Computed values

* Al3Se2S2 (C2/m): HSE06 cell volume per atom 18.9 Å³/atom
* elemental rhodium (Im-3m): PBEsol cell volume per atom 13.9 Å³/atom; vs experimental value: Rh (Fm-3m): volume = 13.75 Å³/atom (diffraction)